First-principles data

Q: What does HSE06 hybrid DFT give for tantalum dioxide (TaO2) (I41/a) (non-spin-polarized)?
A: The calculated bandgap is 1.3 eV.
Experiment gives TaO2 (P42/mnm) a band gap of 0.3 eV (film, spectroscopic ellipsometry).

Task: estimate the HSE06 hybrid DFT result for the bismuth magnesium oxide Bi2Mg4O9 (P-3c1).
Answer: calculated bandgap 2.8 eV

Q: What does r2SCANh give for Ca7PbTi8Te8O48 (P312)?
A: The calculated bandgap is 3.0 eV.

Task: estimate the r2SCANh result for As2Te2S (P21/c).
Answer: calculated bandgap 1.9 eV

Q: What does HSE06 hybrid DFT give for spinel CdSc2Se4?
A: The calculated bandgap is 1.4 eV.

Task: estimate the HSE06 hybrid DFT result for Al7SbSi16O42(O2)3 (P1).
Answer: calculated bandgap 5.6 eV

Q: What does HSE06 hybrid DFT give for the hafnium mercury nitride Hf3HgN (Cmcm)?
A: The calculated bandgap is 0.0 eV.

Q: What does HSE06 hybrid DFT give for the strontium lead niobium oxide Sr5PbNb36O96 (C2)?
A: The calculated bandgap is 3.4 eV.

Task: estimate the HSE06 with spin-orbit coupling result for AgGaS2 (P3m1).
Answer: calculated bandgap 1.8 eV
Experiment gives AgGaS2 (I-42d) a band gap of 2.62 eV (298 K).

Task: estimate the HSE06 hybrid DFT result for Cu2SiS3 (Cmc21).
Answer: calculated bandgap 2.5 eV
As measured, Cu2SiS3 (phase not stated) has a band gap of 2.56 eV.

Task: estimate the HSE06 hybrid DFT result for the lanthanum zirconium oxide La2ZrO5 (Pnma).
Answer: calculated bandgap 5.2 eV

Q: What does HSE06 hybrid DFT give for Ag7Cu(P2O7)4 (C2)?
A: The calculated bandgap is 2.0 eV.